Simulation summary

crystal, space group, case, method, remark, result, measured
barium iridium rhodium boride (BaIrRhB2), "I-4m2, tetragonal", -, PET-OMat-S (machine-learned potential), -, lowest q = 0 optical phonon frequency ν_opt (minus sign if imaginary) 70.79 cm^-1, -
RbCl2F, "P4/mmm, tetragonal", -, GGA-PBEsol, without LO-TO splitting, maximum zone-center phonon frequency (no LO-TO splitting) 442 cm^-1, -
MgPbSSe, "C2/m, monoclinic", -, HSE, -, cell parameter a 13.68 Å; b lattice parameter 4.008 Å; lattice constant c 6.908 Å; volumetric mass density 6.089 g cm⁻³; avg. NN distance rNN 2.758 Å; angle β between the conventional lattice vectors a and c 99.33 deg, -
pyrite-type GeN2, Pa-3, at 10 GPa, r²SCAN, -, cell parameter a 4.626 Å; volumetric mass density 6.752 g cm⁻³; avg. NN distance rNN 1.626 Å; minimum first-shell distance around Ge 1.985 Å; distance from germanium to the furthest atom in its first coordination sphere 1.985 Å; dilatation ΔV/V -3.310 %, GeN2 (Pa-3) at ambient pressure: a = 4.67 Å
cadmium platinum antimonide (CdPt5Sb), "P4/mmm, tetragonal", -, GGA-PBEsol, -, lowest q = 0 optical phonon frequency ν_opt (minus sign if imaginary) 69.02 cm^-1, -
CsMg4PAs2, P4/mmm, -1% biaxial strain in the (100) plane, HSE, -, computed Eg 1.91 eV, -
RbAlPH, "P6_3mc, hexagonal", +1.5% biaxial strain in the (0001) plane, HSE, -, computed lowest direct band-gap energy E_dir 3.400 eV; E_strain 3.355 meV atom⁻¹; direction-averaged in-plane stress σip (positive for tension) 1.616 GPa, -
BaPtSn2 intermetallic, "R-3m, rhombohedral", -, HSE, -, computed Eg 0.00 eV, -
AuPS2, Cm, +1.6% uniaxial strain along [001], LDA, "doubtful: the k-points may have missed a band edge, or a crossing of bands", computed lowest direct band-gap energy E_dir 0.444 eV, -
CsClF6, "R-3, rhombohedral", +1.6% biaxial strain in the (0001) plane, HSE, -, computed lowest direct band-gap energy E_dir 4.598 eV, -
alpha-Ga2O3, R-3c, -, r²SCAN, -, E_f -2.10 eV per atom, "Ga2O3 (C2/m): formation enthalpy = -1089 kJ/mol (298 K, Kubaschewski thermochemical tables)"
alpha-Ge, -, -, r²SCAN, -, average lattice thermal conductivity at room temperature 61.33 W m⁻¹ K⁻¹; average lattice thermal conductivity of the isotopically pure crystal at room temperature 69.55 W m⁻¹ K⁻¹, "thermal conductivity = 60.2 W/(m K) (diamond, 300 K)"
indium gallium selenide (InGaSe2), "Pmn2_1, orthorhombic", -, PET-OMAD-S (machine-learned potential), -, incompressibility 29 GPa, -
lanthanum yttrium oxide (LaYO4), "Cm, monoclinic", -, GGA-PBEsol, -, incompressibility 142 GPa, -
cesium silver bromide (CsAg3Br4), "Pm-3m, cubic", -, GGA-PBEsol, -, mean atomic volume 28.8 Å3/atom, -
Au3Ag2In, P-6m2, -, GGA-PBEsol, -, E_f 0.02 eV per atom, -
Rh7Ga intermetallic, "Fm-3m, cubic", "+2.4% uniaxial strain along [001], other dimensions held", GFN1-xTB (tight binding), without LO-TO splitting, maximum zone-center phonon frequency (no LO-TO splitting) 240 cm^-1, -
SO3, P6322, -, HSE, -, computed lowest direct band-gap energy E_dir 0.903 eV, -
vanadium niobium molybdenum silicide (V2NbMoSi4), "Pmm2, orthorhombic", -, TPSS, -, computed Eg 0.00 eV, -
In3Ga2P2Bi3, "C2, monoclinic", -, LDA, -, computed Eg 0.00 eV, -
In2TiAlSb2P2, "P1, triclinic", -, HSE, -, net magnetization 0.12 μ_B/atom, -
In4BAs4Sb, "R3m, rhombohedral", at 3 GPa, GGA-PBEsol, doubtful, DOS within ~0.2 eV of EF 0.114 states/eV per atom, -
potassium lithium magnesium telluride (KLiMgTe2), "Cm, monoclinic", -, GGA-PBEsol, -, mean atomic volume 30.8 Å3/atom, -
yttrium cobalt phosphide (YCo2P2), "I4/mmm, tetragonal", -, HSE, -, DOS within ~0.2 eV of EF 0.218 states/eV per atom; DOS spin polarization near EF 7.85 %; maximum local spin moment 1.056 μ_B, -
WAu3 intermetallic, "Pmmm, orthorhombic", -, SG4, -, DOS within ~0.2 eV of EF 0.573 states/eV per atom; mean Fermi speed 4.660 10⁵ m/s, -
YNi2Ga intermetallic, "R-3m, rhombohedral", -, r²SCAN, -, resistivity ρ at 300 K 13.7 uOhm cm, -
Pd3Co2CuIn6, R-3, -, LDA, -, DOS within ~0.4 eV of EF 0.611 states/eV per atom, -
manganese antimonide (MnSb2), "I4/mcm, tetragonal", -, r²SCAN+SOC, -, DOS within ~0.2 eV of EF 0.476 states/eV per atom; maximum local spin moment 3.758 μ_B; highest atom-resolved orbital moment mL in absolute value 0.026 μ_B, "MnSb2 (Pnnm): ordered moment = 2.7 μB (for Mn, 4 K, powder neutron diffraction)"
CoCu2, P-62m, -, HSE, -, mean atomic volume 12.4 Å3/atom, -
MoO2Br2, "Cc, monoclinic", -, rVV10, -, lowest q = 0 optical phonon frequency ν_opt (minus sign if imaginary) 49.10 cm^-1, -
copper silicide (CuSi), "Immm, orthorhombic", -, r²SCAN+rVV10, -, DOS within ~0.2 eV of EF 0.241 states/eV per atom; mean Fermi speed 8.619 10⁵ m/s, -
MgAl2Se4, Fd-3m, -, r²SCAN0, -, mean atomic volume 21.9 Å3/atom, -